{"compound": "GeTiO4", "space_group": "Cmmm", "method": "HSE06", "calculated smallest direct gap [eV]": 2.861}
{"compound": "NaNbO3", "space_group": "Amm2", "method": "HSE06@PBE", "calculated smallest direct gap [eV]": 4.827, "experiment": "NaNbO3 (Pbcm): smallest direct gap = 4.45 eV (295 K, spectroscopic ellipsometry)"}
{"compound": "LiAgP2S6", "space_group": "C2", "method": "HSE06@PBE", "calculated smallest direct gap [eV]": 2.678}
{"compound": "In3Al3PAs5", "space_group": "Cm", "method": "HSE06@PBE", "calculated smallest direct gap [eV]": 1.512}
{"compound": "Sb2SSeI2", "space_group": "Pmn2_1", "system": "+1.2% strain applied along the [010] axis", "method": "PBE+D3(BJ)", "calculated smallest direct gap [eV]": 1.520}
{"compound": "GaN", "space_group": "P6_3/mmc", "system": "at 3 GPa", "method": "SCAN", "calculated smallest direct gap [eV]": 2.189, "experiment": "GaN (wurtzite, P63mc) at ambient pressure: band gap = 3.4 eV (optical)"}
{"compound": "ZrGeO4", "space_group": "P4/nbm", "method": "TASK", "calculated smallest direct gap [eV]": 4.859}
{"compound": "LaLuO3", "space_group": "P3m1", "system": "+0.75% biaxial strain in the (0001) plane", "method": "GW (G0W0@PBE)", "remark": "doubtful: the result may have an error that comes from the set-up or the analysis", "calculated smallest direct gap [eV]": 5.466, "experiment": "LaLuO3 (Pnma): optical gap = 5.6 eV (at an unstated temperature, on a single crystal)"}